Relaxed structures from a DFT study of Er on Ge's site in GeO2 (P42/mnm)

They can include metastable forms and reference structures, such as a clean host or a free molecule. Learned potentials proposed many of the starting structures, and made any amorphous part.

A periodic cell (ErGe31O64, charge -1), relaxed in DD-RSH-CAM:
96
Lattice="0 8.8233 -5.7402 8.8233 0 -5.7402 -8.8233 0 -5.7402" pbc="T T T"
O 0.924 7.896 -15.531
O -1.383 7.444 -14.336
O 0.851 3.563 -12.924
O -0.856 5.255 -12.909
Ge -2.207 6.618 -12.912
Ge 2.217 6.606 -12.91
O -3.572 7.968 -12.908
O 0.854 7.968 -12.874
O 5.26 7.972 -12.925
O -1.331 3.018 -11.482
Ge 0.001 4.399 -11.482
O -3.06 5.763 -11.483
O 1.365 5.752 -11.482
O 7.32 7.325 -11.483
O -5.812 7.498 -11.482
O -1.363 7.463 -11.483
O 3.07 7.459 -11.483
Ge 4.424 8.822 -11.482
O -3.559 3.559 -10.056
O -5.264 5.265 -10.057
O -0.856 5.255 -10.056
Ge -2.207 6.618 -10.053
Ge 2.217 6.606 -10.055
O -3.572 7.968 -10.057
O 0.854 7.968 -10.091
Ge -2.204 2.204 -10.011
Ge 2.256 2.258 -10.039
O 0.851 3.562 -10.041
O 5.261 3.562 -10.037
O 3.563 5.262 -10.037
Ge -6.616 6.615 -10.009
Ge 6.566 6.568 -10.04
O 5.26 7.971 -10.04
O -0.922 0.923 -9.802
O -3.11 1.386 -8.583
O 1.379 1.381 -8.596
O 5.714 1.387 -8.642
O -5.75 3.076 -8.628
O -1.387 3.111 -8.583
O 3.074 3.076 -8.597
O 7.436 3.11 -8.642
Ge -4.411 4.412 -8.614
Ge 0 4.412 -8.613
Ge 4.412 4.412 -8.611
O -7.435 5.71 -8.582
O -3.074 5.75 -8.627
O 1.389 5.71 -8.643
O 5.749 5.75 -8.597
O -5.712 7.436 -8.582
O -1.383 7.445 -8.629
O 3.111 7.436 -8.643
Ge -0.002 0.002 -8.543
O 0.924 7.896 -7.434
O -5.262 0.854 -7.185
O 3.569 0.856 -7.169
Ge -2.219 2.218 -7.171
Ge 2.205 2.206 -7.173
Ge 6.619 2.204 -7.213
Ge -6.568 2.259 -7.186
O -3.563 3.562 -7.188
O 0.855 3.571 -7.168
O 5.264 3.559 -7.169
O -5.261 5.262 -7.188
O -0.852 5.263 -7.185
O 3.559 5.265 -7.168
Ge -2.257 6.569 -7.185
Ge 2.207 6.615 -7.216
O -0.856 0.856 -7.134
Ge -4.425 0.004 -5.743
Ge 0 0 -5.742
O 5.805 1.33 -5.742
O -3.071 1.366 -5.742
O 1.361 1.363 -5.742
O -7.323 1.504 -5.742
O -5.7 3.125 -5.742
O -1.366 3.072 -5.743
O 3.06 3.061 -5.742
Ge -4.412 4.412 -5.742
Ge -0.004 4.425 -5.742
Ge 4.413 4.41 -5.742
O -3.124 5.699 -5.742
O 1.327 5.809 -5.742
Er 0.013 8.812 -5.742
O -0.856 0.857 -4.351
O -5.262 0.854 -4.3
O 3.569 0.856 -4.316
Ge -2.218 2.219 -4.314
Ge 2.205 2.206 -4.312
O 0.855 3.571 -4.317
O -0.853 5.263 -4.3
Ge -4.412 0.001 -2.872
Ge -0.002 0.002 -2.942
Ge 4.411 0.001 -2.872
O 1.379 1.381 -2.888
Ge -0.001 4.412 -2.872
O -0.923 0.923 -1.683

A periodic cell (ErGe31O64, net moment 1 μB), relaxed in DD-RSH-CAM with forces of up to 0.26 eV/Å left:
96
Lattice="0 8.8233 -5.7402 8.8233 0 -5.7402 -8.8233 0 -5.7402" pbc="T T T"
O 0.908 7.915 -15.574
O -1.334 7.447 -14.347
O 0.862 3.558 -12.933
O -0.85 5.247 -12.912
Ge -2.195 6.615 -12.911
Ge 2.214 6.61 -12.92
O -3.554 7.969 -12.914
O 0.84 7.983 -12.879
O 5.266 7.961 -12.932
O -1.297 2.97 -11.486
Ge 0.015 4.396 -11.487
Ge 4.4 4.423 -11.479
O -3.058 5.755 -11.486
O 1.362 5.756 -11.492
O -5.796 7.479 -11.469
O -1.354 7.455 -11.481
O 3.067 7.461 -11.492
Ge 4.428 8.809 -11.487
O -3.554 3.554 -10.067
O -5.232 5.232 -10.056
O -0.854 5.238 -10.064
Ge -2.2 6.607 -10.054
Ge 2.22 6.603 -10.056
O -3.566 7.962 -10.054
O 0.864 7.959 -10.083
Ge -2.236 2.236 -9.996
Ge 2.265 2.254 -10.047
O 0.859 3.554 -10.039
O 5.247 3.576 -10.038
O 3.552 5.271 -10.037
Ge -6.516 6.516 -10.043
Ge 6.569 6.558 -10.047
O 5.269 7.964 -10.039
O -0.944 0.945 -9.729
O 5.692 1.406 -8.651
O 7.417 3.131 -8.651
Ge 0.019 8.804 -8.682
O 1.377 1.334 -8.607
O -3.122 1.401 -8.572
O -5.736 3.067 -8.628
O -1.401 3.123 -8.572
O 3.065 3.062 -8.597
Ge -4.394 4.394 -8.601
Ge 0.003 4.411 -8.612
Ge 4.4 4.423 -8.616
O -3.068 5.736 -8.628
O 1.372 5.734 -8.635
O -7.455 5.752 -8.619
O 5.761 5.758 -8.597
O -1.366 7.428 -8.633
O -5.751 7.454 -8.619
O 3.089 7.452 -8.635
Ge 4.412 8.82 -8.612
Ge -0.068 0.069 -8.459
O 0.886 7.937 -7.342
O -5.257 0.842 -7.179
O 3.577 0.85 -7.171
Ge -6.562 2.234 -7.189
Ge -2.24 2.24 -7.155
Ge 2.209 2.195 -7.17
Ge 6.589 2.234 -7.234
O -3.569 3.569 -7.174
O 0.855 3.554 -7.173
O 5.264 3.559 -7.175
O -5.268 5.268 -7.202
O -0.842 5.257 -7.179
O 3.557 5.266 -7.173
Ge -2.235 6.561 -7.19
Ge 2.173 6.651 -7.208
O -0.884 0.884 -7.082
Er 8.621 0.202 -5.787
Ge 4.419 4.405 -5.764
Ge -4.412 0.001 -5.741
Ge 0 0 -5.718
O 5.854 1.296 -5.745
O -3.081 1.374 -5.734
O 1.369 1.355 -5.741
O -7.315 1.457 -5.732
O -5.712 3.121 -5.749
O -1.374 3.081 -5.734
O 3.068 3.058 -5.746
Ge -0.001 4.412 -5.742
O -3.121 5.712 -5.749
O 1.345 5.796 -5.729
O -1.457 7.314 -5.733
O -5.263 0.846 -4.303
O -0.851 0.851 -4.348
O 3.586 0.854 -4.324
Ge -2.221 2.221 -4.315
Ge 2.216 2.2 -4.313
O 0.861 3.566 -4.314
O -0.846 5.263 -4.303
Ge -4.401 0.006 -2.878
O 1.396 1.366 -2.893
Ge -0.006 4.401 -2.878
O -0.954 0.955 -1.777

A periodic cell (ErGe31O64, charge +1, net moment 2 μB), relaxed in DD-RSH-CAM with forces of up to 0.32 eV/Å left:
96
Lattice="0 8.8233 -5.7402 8.8233 0 -5.7402 -8.8233 0 -5.7402" pbc="T T T"
O 0.898 7.925 -15.598
O -1.332 7.446 -14.349
O 0.86 3.552 -12.931
O -0.848 5.241 -12.909
Ge -2.191 6.606 -12.912
Ge 2.209 6.614 -12.917
O -3.554 7.965 -12.912
O 0.842 7.981 -12.884
O 5.271 7.964 -12.931
Er -0.272 0.273 -11.478
O -1.293 2.955 -11.483
O 3.103 3.123 -11.483
Ge 0.018 4.396 -11.483
Ge 4.387 4.437 -11.485
O -3.054 5.748 -11.484
O 5.702 5.721 -11.483
O 1.359 5.763 -11.483
O -5.793 7.466 -11.481
O -1.353 7.453 -11.483
O 3.06 7.465 -11.483
Ge 0.002 8.822 -11.481
Ge 4.427 8.806 -11.483
O -3.555 3.555 -10.052
O 5.244 3.58 -10.052
O -5.23 5.23 -10.054
O -0.848 5.241 -10.058
Ge -2.192 6.604 -10.055
O -3.555 7.964 -10.054
O 0.844 7.98 -10.077
Ge -2.249 2.248 -9.983
Ge 2.264 2.245 -10.048
O 0.859 3.551 -10.033
O 3.548 5.276 -10.028
Ge -6.517 6.517 -10.034
Ge 2.21 6.613 -10.049
Ge 6.579 6.561 -10.047
O 5.273 7.964 -10.033
O -0.964 0.963 -9.696
O 5.691 1.409 -8.658
O 7.415 3.132 -8.658
Ge -4.404 0.005 -8.607
O 1.378 1.333 -8.61
O -3.132 1.408 -8.565
O -5.75 3.058 -8.625
O -1.408 3.132 -8.565
O 3.072 3.059 -8.6
Ge -4.402 4.402 -8.593
Ge -0.005 4.404 -8.607
Ge 4.42 4.404 -8.631
O -3.058 5.75 -8.625
O -7.457 5.755 -8.619
O 1.368 5.753 -8.606
O 5.764 5.751 -8.6
O -1.332 7.444 -8.619
O -5.754 7.457 -8.619
O 3.069 7.456 -8.606
Ge -0.065 0.065 -8.459
O 0.897 7.927 -7.362
O -5.265 0.838 -7.178
O 3.582 0.848 -7.169
Ge -6.56 2.243 -7.178
Ge -2.247 2.247 -7.156
Ge 2.217 2.191 -7.172
Ge 6.572 2.251 -7.241
O -3.58 3.58 -7.173
O 0.858 3.554 -7.172
O 5.266 3.557 -7.173
O 3.592 5.231 -7.17
O -5.276 5.277 -7.199
O -0.837 5.266 -7.178
Ge 2.304 6.519 -7.189
Ge -2.243 6.561 -7.178
O -0.884 0.884 -7.087
Ge -4.403 0.008 -5.742
O 5.867 1.293 -5.743
O -7.321 1.432 -5.741
O -3.092 1.384 -5.742
O 1.37 1.353 -5.743
O -1.384 3.092 -5.742
O 3.076 3.054 -5.744
Ge -0.008 4.403 -5.742
Ge 4.442 4.381 -5.741
O 1.357 5.793 -5.741
O -1.431 7.321 -5.742
O -0.881 0.881 -4.394
O -5.265 0.838 -4.306
O 3.582 0.848 -4.317
Ge -2.247 2.247 -4.327
Ge 2.219 2.192 -4.314
O 0.86 3.555 -4.313
O -0.838 5.265 -4.306
Ge -0.065 0.064 -3.026
Ge -4.402 0.004 -2.879
O 1.379 1.332 -2.878
Ge -0.005 4.402 -2.879
O -0.966 0.965 -1.793
